[r2SCAN meta-GGA] rhombohedral InTaF₆ (#148): volume per atom = 26 A^3/atom
[DFT-LDA] NiAs-type ScTe (P63/mmc): volume per atom = 24 A^3/atom
[r²SCAN+rVV10] rhombohedral PbSi₆C₂Ge₅ (#160): volume per atom = 19 A^3/atom
[GFN1-xTB (tight binding)] rhombohedral InGa₄P₃As₂ (#160), under 1.5 GPa: volume per atom = 23 A^3/atom
[CAM-B3LYP] monoclinic Cd₅ZnSeS₃Te₂ (#8): volume per atom = 28 A^3/atom
[PET-OMat-S (machine-learned potential)] rhombohedral ScGaN₂ (#166): volume per atom = 11 A^3/atom
[r²SCAN+SOC] tetragonal Ti₄IrAg (#123), under 4 GPa: volume per atom = 16 A^3/atom
[AM05] hcp ruthenium (#194), -1% uniaxial strain parallel to [1-100]: volume per atom = 13 A^3/atom; vs observed: unstrained Ru (P63/mmc): volume 13.55 Å³/atom (diffraction)
[DFT-LDA] orthorhombic Ba₂Au₃Ga (#25): volume per atom = 26 A^3/atom
[r2SCAN meta-GGA] orthorhombic Co₂ZrSi₂ (#69): volume per atom = 13 A^3/atom
[SCAN] rhombohedral Hf₂V₃Mn (#166): volume per atom = 15 A^3/atom
[GFN1-xTB (tight binding)] tetragonal GeSi₇ (#115): volume per atom = 22 A^3/atom